Calculated properties

At the PET-OMat-S (machine-learned potential) level, Ca2RuRhO6 (space group C2/m) shows a shear modulus (Hill average) of 73.22 GPa, a Young's modulus (Hill average) of 189.5 GPa, a Poisson's ratio (Hill average) of 0.294, a longitudinal speed of sound in a polycrystal of 6.735 km/s, a transverse speed of sound in a polycrystal of 3.637 km/s and an elastic Debye temperature of 537.0 K.

At the MACE-MPA-0 (machine-learned potential) level, hexagonal Hf4Ni3 (space group P6/mmm) shows a shear modulus (Hill average) of 58.86 GPa, a Young's modulus (Hill average) of 154.3 GPa, an elastic constant C11 of 248.0 GPa, an elastic constant C12 of 96.34 GPa, an elastic constant C13 of 84.91 GPa and an elastic constant C33 of 201.7 GPa.

According to rVV10, C28H10F8Te4 (space group P21/c) has a shear modulus (Hill average) of 4.21 GPa, a Young's modulus (Hill average) of 11.62 GPa and a Poisson's ratio (Hill average) of 0.378.

At the GFN1-xTB (tight binding) level, hexagonal ZrWMo2S8 (space group P-6m2) (remark: doubtful: it relaxed to a cell whose proportions differ from the given one's by over 8%) shows a shear modulus (Hill average) of 23.79 GPa, a Young's modulus (Hill average) of 62.59 GPa, an elastic constant C11 of 150.1 GPa, an elastic constant C12 of 51.79 GPa and an elastic constant C13 of 15.28 GPa.

At the SevenNet-l3i5 (machine-learned potential) level, monoclinic RuPt2PdSi4 (space group Pm) shows a shear modulus (Hill average) of 39.50 GPa, a Young's modulus (Hill average) of 109.4 GPa, a Poisson's ratio (Hill average) of 0.385, a longitudinal speed of sound in a polycrystal of 4.641 km/s, a transverse speed of sound in a polycrystal of 2.007 km/s and an elastic Debye temperature of 273.5 K.

According to DFT-LDA, tetragonal Ge2SSe (space group P4/mmm) has a shear modulus (Hill average) of 54.37 GPa, a Young's modulus (Hill average) of 130.5 GPa, an elastic constant C11 of 141.8 GPa, an elastic constant C12 of 68.86 GPa, an elastic constant C13 of 7.32 GPa and an elastic constant C33 of 203.0 GPa.

According to MACE-MPA-0 (machine-learned potential), monoclinic HfAu4Zn (space group C2/m) has a shear modulus (Hill average) of 38.02 GPa, a Young's modulus (Hill average) of 104.7 GPa, a Poisson's ratio (Hill average) of 0.377, a longitudinal speed of sound in a polycrystal of 3.479 km/s, a transverse speed of sound in a polycrystal of 1.546 km/s and an elastic Debye temperature of 198.4 K.

According to r²SCAN, monoclinic Pb4ZnSeTe4 (space group Cm) has a shear modulus (Hill average) of 12.57 GPa, a Young's modulus (Hill average) of 31.17 GPa, a Poisson's ratio (Hill average) of 0.240, a longitudinal speed of sound in a polycrystal of 2.254 km/s and a transverse speed of sound in a polycrystal of 1.318 km/s.

According to MACE-MPA-0 (machine-learned potential), monoclinic Pt2CuAl (space group P2/m) has a shear modulus (Hill average) of 63.18 GPa, a Young's modulus (Hill average) of 170.3 GPa, a Poisson's ratio (Hill average) of 0.347, a longitudinal speed of sound in a polycrystal of 4.428 km/s, a transverse speed of sound in a polycrystal of 2.141 km/s and an elastic Debye temperature of 294.0 K.

At the PET-OMat-S+D3(BJ) (machine-learned potential) level, rhombohedral Au3VSSe3 (space group R3m) shows a shear modulus (Hill average) of 11.40 GPa, a Young's modulus (Hill average) of 30.67 GPa, an elastic constant C11 of 44.13 GPa, an elastic constant C12 of 22.69 GPa, an elastic constant C13 of 28.15 GPa and an elastic constant C33 of 54.48 GPa.

In experiments on CO2 (Pa-3), the Young's modulus is 13.12 GPa (solid, 80 K) and the Poisson's ratio is 0.26 (80 K). At the PET-OMat-S+D3(BJ) (machine-learned potential) level, cubic CO2 (space group Pa-3) shows a shear modulus (Hill average) of 2.01 GPa, a Young's modulus (Hill average) of 5.48 GPa, an elastic constant C11 of 8.15 GPa, an elastic constant C12 of 5.81 GPa, an elastic constant C44 of 2.89 GPa and a Poisson's ratio (Hill average) of 0.361.

According to MACE-MPA-0 (machine-learned potential), NaCaCoH6 (space group F-43m) has a shear modulus (Hill average) of 35.57 GPa, a Young's modulus (Hill average) of 89.02 GPa, an elastic constant C11 of 112.0 GPa, an elastic constant C12 of 33.47 GPa, an elastic constant C44 of 33.32 GPa and a Poisson's ratio (Hill average) of 0.251.

In the lab, LiH (Fm-3m) shows a shear modulus of 35 GPa (polycrystal, 298 K, 7Li isotope, ultrasound), a Young's modulus of 77.6 GPa (powder, ultrasonic pulse-echo), a C11 of 65.31 GPa (single crystal, 298 K, natural Li isotopes, adiabatic), a C12 of 14.93 GPa (B1, single crystal, 298 K) and a C44 of 46.2 GPa (NaCl type, single crystal, 298 K, 7Li isotope, ultrasonic). At the AM05 level, cubic LiH (space group Fm-3m) shows a shear modulus (Hill average) of 45.53 GPa, a Young's modulus (Hill average) of 96.50 GPa, an elastic constant C11 of 88.58 GPa, an elastic constant C12 of 10.50 GPa and an elastic constant C44 of 50.46 GPa.

According to MACE-MPA-0 (machine-learned potential), monoclinic CoNi2Ag3Al6 (space group Pm) has a shear modulus (Hill average) of 38.61 GPa, a Young's modulus (Hill average) of 104.8 GPa, a Poisson's ratio (Hill average) of 0.358, a longitudinal speed of sound in a polycrystal of 5.190 km/s, a transverse speed of sound in a polycrystal of 2.442 km/s and an elastic Debye temperature of 338.4 K.

At the MACE-MPA-0 (machine-learned potential) level, TiNi6Bi (space group P4/mmm) shows a shear modulus (Hill average) of 74.98 GPa, a Young's modulus (Hill average) of 194.4 GPa, an elastic constant C11 of 267.4 GPa, an elastic constant C12 of 120.3 GPa, an elastic constant C13 of 111.2 GPa and an elastic constant C33 of 219.0 GPa.

At the PET-OMAD-S+D3(BJ) (machine-learned potential) level, Al2SeSCl2 (space group Pm) shows a shear modulus (Hill average) of 14.72 GPa, a Young's modulus (Hill average) of 37.67 GPa and a Poisson's ratio (Hill average) of 0.279.